Q: What does PBE give for Ag2TeO3 in C2/m (-3% uniaxial strain along [100], other dimensions held)?
A: The theoretical band gap E_g is 0.9 eV.

Q: What does PBEsol give for Li3Ag2F5 in Immm (+0.8% biaxial strain in the (001) plane)?
A: The theoretical band gap E_g is 0.9 eV.

Q: What does PBE give for Pt7NiGe2Si6 in Pm (-1.6% uniaxial strain along [100])?
A: The theoretical band gap E_g is 0.0 eV.

Q: What does PBE give for LiNi2Sn in Fm-3m (-2% biaxial strain in the (110) plane)?
A: The theoretical band gap E_g is 0.0 eV.

Task: estimate the HSE06 result for SnPbO2 in P4mm.
Answer: theoretical band gap E_g 1.1 eV

Q: What does PBE give for Pd4GeSi3 in P21/m?
A: The theoretical band gap E_g is 0.0 eV.

Q: What does PBE give for SrAuSi3 in I4mm?
A: The theoretical band gap E_g is 0.0 eV.
As measured, it has a band gap of 0 eV (BaNiSn3 type, a metal, no gap).

Q: What does GW (G₀W₀@PBEsol) give for MgF2 in Pa-3 (at 10 GPa)?
A: The theoretical band gap E_g is 11.9 eV.
As measured, MgF2 (P42/mnm) at ambient pressure has an optical gap of 11.8 eV (single crystal).

Task: estimate the HSE06@PBE result for YGaAlN3 in P21 (+0.8% uniaxial strain along [010]).
Answer: theoretical band gap E_g 3.8 eV

Q: What does HSE06@PBE give for AlBAs2 in Pmm2?
A: The theoretical band gap E_g is 0.9 eV.

Task: estimate the r²SCAN result for PtNi2Al3 in Fmm2 (-1.2% uniaxial strain along [100]).
Answer: theoretical band gap E_g 0.0 eV

Task: estimate the revPBE+D3(BJ) result for a sheet of GaS (-0.8% uniaxial strain in its plane, at right angles to a shortest lattice vector).
Answer: theoretical band gap E_g 2.6 eV

Task: estimate the PBE result for Cd2Mg2S3Te in P3m1.
Answer: theoretical band gap E_g 0.4 eV

Q: What does HSEsol give for a sheet of SnPtS2Se2 (+2.4% biaxial strain in its plane)?
A: The theoretical band gap E_g is 1.8 eV.

Q: What does HSE06@PBE give for HfSn3O8 in Cmmm (-0.5% biaxial strain in the (001) plane)?
A: The theoretical band gap E_g is 3.4 eV.

Task: estimate the HSE06@PBE result for zinc-blende AlP in F-43m (+3.6% uniaxial strain along [110], other dimensions held).
Answer: theoretical band gap E_g 2.2 eV
In experiments on unstrained AlP (cubic, F-43m), the band gap is 2.4 eV (298 K).

Q: What does r²SCAN give for In8N5P3 in P3m1?
A: The theoretical band gap E_g is 0.0 eV.

Task: estimate the HSE06@PBE result for ordered Ge2.5Si0.5N4 in R-3m (+3% biaxial strain in the (0001) plane, other dimensions held).
Answer: theoretical band gap E_g 2.5 eV

Q: What does HSEsol give for a sheet of ZrS2?
A: The theoretical band gap E_g is 1.8 eV.

Q: What does PBEsol give for MgZnSi2O6 in R3 (+1.5% biaxial strain in the (10-10) plane, other dimensions held)?
A: The theoretical band gap E_g is 4.2 eV.

Q: What does HSEsol give for GaAlNAs in P3m1?
A: The theoretical band gap E_g is 0.0 eV.

Q: What does PBE give for θ-TaN (+2.4% biaxial strain in the (0001) plane, other dimensions held)?
A: The theoretical band gap E_g is 0.0 eV.
Experimentally, unstrained TaN (ε, hexagonal, P-62m) has a band gap of 0 eV (a metal, no gap).

Task: estimate the GW (G₀W₀@PBEsol) result for NaAgBr2 in P4/mmm (on the lattice of NaAgCl2).
Answer: theoretical band gap E_g 2.1 eV

Task: estimate the HSE06@PBE result for Nowotny–Juza LiMgAs.
Answer: theoretical band gap E_g 2.0 eV

Task: estimate the RPBE result for Cs2HgO2 in I4/mmm (+2% biaxial strain in the (001) plane, other dimensions held).
Answer: theoretical band gap E_g 2.2 eV

Task: estimate the GW (G₀W₀@PBE) result for 1T-HfSe2 in P-3m1.
Answer: theoretical band gap E_g 0.9 eV
As measured, it has a band gap of 1.1 eV.

Q: What does GW (G₀W₀@PBE) give for ordered AlP0.5As0.5 in R3m (+2.4% biaxial strain in the (0001) plane)?
A: The theoretical band gap E_g is 2.0 eV.

Task: estimate the B3LYP result for FeTeSe in Pmn21 (+1.5% uniaxial strain along [010]).
Answer: theoretical band gap E_g 1.7 eV

Task: estimate the PBE0 result for ordered PbS0.5Se0.5 in R-3m (at 1.5 GPa).
Answer: theoretical band gap E_g 1.2 eV
In experiments on PbS0.5Se0.5 (alloy, Fm-3m) at ambient pressure, the band gap is 0.33 eV (300 K).

Task: estimate the PBEsol result for HfNbC2 in P4/mmm (+3% biaxial strain in the (001) plane).
Answer: theoretical band gap E_g 0.0 eV

Task: estimate the LDA result for HfZrSnS6 in P3m1.
Answer: theoretical band gap E_g 0.8 eV

Task: estimate the HSE06@PBE result for MgCdAl4O8 in F-43m.
Answer: theoretical band gap E_g 5.3 eV